Q: What does MACE-MPA-0+D3(BJ) (machine-learned potential) give for HfSSe (space group P3m1) (-3.6% biaxial strain in the (0001) plane, other dimensions held) (remark: without LO-TO splitting)?
A: The highest phonon wavenumber at q = 0 (without LO–TO splitting) is 334 1/cm.

Task: estimate the PET-OMat-S (machine-learned potential) result for tetragonal CrTiCa2O6 (space group P4/mmm) (remark: without LO-TO splitting).
Answer: highest phonon wavenumber at q = 0 (without LO–TO splitting) 692 1/cm

Q: What does WC give for an atomically thin sheet of MoSSe (strained +3% along both in-plane axes) (remark: without LO-TO splitting)?
A: The highest phonon wavenumber at q = 0 (without LO–TO splitting) is 426 1/cm.

Q: What does SevenNet-0 (machine-learned potential) give for rhombohedral MnVBa3O8 (space group R3m) (remark: without LO-TO splitting)?
A: The highest phonon wavenumber at q = 0 (without LO–TO splitting) is 802 1/cm.

Q: What does PBEsol give for NiAs-type nickel bismuthide (+2% strain along the [0001] axis, no transverse cell relaxation) (remark: without LO-TO splitting)?
A: The highest phonon wavenumber at q = 0 (without LO–TO splitting) is 201 1/cm.

Q: What does PBE give for Ca3PCl3 perovskite (remark: without LO-TO splitting)?
A: The highest phonon wavenumber at q = 0 (without LO–TO splitting) is 260 1/cm.

Q: What does MACE-MPA-0+D3(BJ) (machine-learned potential) give for orthorhombic Hf2PbBaO6 (space group Amm2) (remark: without LO-TO splitting)?
A: The highest phonon wavenumber at q = 0 (without LO–TO splitting) is 735 1/cm.

Q: What does PBE give for wurtzite indium antimonide (space group P6_3mc) (+1.6% strain applied along the [1-100] axis) (remark: without LO-TO splitting)?
A: The highest phonon wavenumber at q = 0 (without LO–TO splitting) is 165 1/cm.
Measurements on unstrained InSb (F-43m) find a highest zone-centre phonon of 179.5 cm⁻¹ (300 K, THz-TDS and far-FTIR reflectivity).

Task: estimate the MS2 result for gallium antimonide (GaSb) (remark: without LO-TO splitting).
Answer: highest phonon wavenumber at q = 0 (without LO–TO splitting) 227 1/cm
Experiment gives it a highest zone-centre phonon of 225.6 cm⁻¹ (zinc blende, Raman scattering).

Q: What does PBEsol give for tetragonal NbZrCN (space group P4/mmm) ((001) plane strained biaxially by +3.6%, remaining dimensions unchanged) (remark: without LO-TO splitting)?
A: The highest phonon wavenumber at q = 0 (without LO–TO splitting) is 607 1/cm.

Q: What does PET-MAD-S 1.6 (machine-learned potential) give for orthorhombic Zr3HfSi8 (space group C222) (remark: without LO-TO splitting)?
A: The highest phonon wavenumber at q = 0 (without LO–TO splitting) is 353 1/cm.

Q: What does PBEsol give for cubic Ir2MgO4 (space group Fd-3m) (remark: without LO-TO splitting)?
A: The highest phonon wavenumber at q = 0 (without LO–TO splitting) is 570 1/cm.

Q: What does PBE give for orthorhombic In5P2As3 (space group Imm2) (+1% isotropic strain within the (010) plane) (remark: without LO-TO splitting)?
A: The highest phonon wavenumber at q = 0 (without LO–TO splitting) is 298 1/cm.

Q: What does MACE-MPA-0 (machine-learned potential) give for tetragonal Zr2HfSr3O9 (space group P4/mmm) (remark: without LO-TO splitting)?
A: The highest phonon wavenumber at q = 0 (without LO–TO splitting) is 800 1/cm.

Q: What does PBE give for hexagonal NbNaS2 (space group P6_3/mmc) (-1.5% isotropic strain within the (10-10) plane) (remark: without LO-TO splitting)?
A: The highest phonon wavenumber at q = 0 (without LO–TO splitting) is 413 1/cm.

Task: estimate the RPBE result for cubic CdMg3 (space group Pm-3m) (remark: without LO-TO splitting).
Answer: highest phonon wavenumber at q = 0 (without LO–TO splitting) 272 1/cm

Task: estimate the PET-MAD-S 1.6 (machine-learned potential) result for tetragonal Ga3Zr (space group I4/mmm) (remark: without LO-TO splitting).
Answer: highest phonon wavenumber at q = 0 (without LO–TO splitting) 251 1/cm

Q: What does PBEsol give for anhydrite (CaSO4) (space group Cmcm) (-3% biaxial strain in the (010) plane) (remark: without LO-TO splitting)?
A: The highest phonon wavenumber at q = 0 (without LO–TO splitting) is 1126 1/cm.
Experimentally, unstrained CaSO4 (Cmcm) has a highest zone-centre phonon of 1160 cm⁻¹ (Raman).

Q: What does PET-OMat-S (machine-learned potential) give for tetragonal ZrMoN2 (space group P4/mmm) (remark: without LO-TO splitting)?
A: The highest phonon wavenumber at q = 0 (without LO–TO splitting) is 474 1/cm.

Q: What does PBEsol give for altaite (lead telluride) (remark: without LO-TO splitting)?
A: The highest phonon wavenumber at q = 0 (without LO–TO splitting) is 45 1/cm.
When it is measured, the highest zone-centre phonon is 25.81 cm⁻¹ (rocksalt, single crystal, 100 K, inelastic neutron scattering).

Task: estimate the PET-OMat-S+D3(BJ) (machine-learned potential) result for 1T-SnSe2 (space group P-3m1) (remark: without LO-TO splitting).
Answer: highest phonon wavenumber at q = 0 (without LO–TO splitting) 247 1/cm

Task: estimate the GFN1-xTB (tight binding) result for tetragonal AlGa3As4 (space group I-42m) (+1% isotropic strain within the (100) plane) (remark: without LO-TO splitting).
Answer: highest phonon wavenumber at q = 0 (without LO–TO splitting) 317 1/cm

Task: estimate the rSCAN result for antifluorite Li2Se (space group Fm-3m) (remark: without LO-TO splitting).
Answer: highest phonon wavenumber at q = 0 (without LO–TO splitting) 348 1/cm

Task: estimate the PET-OMAD-S (machine-learned potential) result for tetragonal ZrOS (space group P4/nmm) (-3% uniaxial strain along [110]) (remark: without LO-TO splitting).
Answer: highest phonon wavenumber at q = 0 (without LO–TO splitting) 611 1/cm

Q: What does PBEsol give for orthorhombic GaInPSb (space group Pmm2) (remark: doubtful: the pseudopotential, basis or grid may have caused an error; without LO-TO splitting)?
A: The highest phonon wavenumber at q = 0 (without LO–TO splitting) is 310 1/cm.

Task: estimate the SevenNet-0 (machine-learned potential) result for trigonal PtPdSbI (space group P3m1) (remark: without LO-TO splitting).
Answer: highest phonon wavenumber at q = 0 (without LO–TO splitting) 146 1/cm

Q: What does PBEsol give for BaH2 (space group Pnma) (remark: without LO-TO splitting)?
A: The highest phonon wavenumber at q = 0 (without LO–TO splitting) is 966 1/cm.

Q: What does PET-OMat-S (machine-learned potential) give for orthorhombic CaSi6N8 (space group Imm2) (remark: without LO-TO splitting)?
A: The highest phonon wavenumber at q = 0 (without LO–TO splitting) is 1074 1/cm.

Q: What does PBE+D3(BJ) give for trigonal Al3Ga5Se8 (space group P3m1) ((0001) plane strained biaxially by +2%, remaining dimensions unchanged) (remark: without LO-TO splitting)?
A: The highest phonon wavenumber at q = 0 (without LO–TO splitting) is 401 1/cm.

Task: estimate the PBEsol result for AlCu2Mn Heusler alloy (remark: without LO-TO splitting).
Answer: highest phonon wavenumber at q = 0 (without LO–TO splitting) 291 1/cm

Q: What does SevenNet-l3i5 (machine-learned potential) give for trigonal TlKCl2 (space group P-3m1) (remark: without LO-TO splitting)?
A: The highest phonon wavenumber at q = 0 (without LO–TO splitting) is 146 1/cm.

Task: estimate the GFN1-xTB (tight binding) result for rhombohedral In4P2AsBi (space group R3m) (remark: without LO-TO splitting).
Answer: highest phonon wavenumber at q = 0 (without LO–TO splitting) 319 1/cm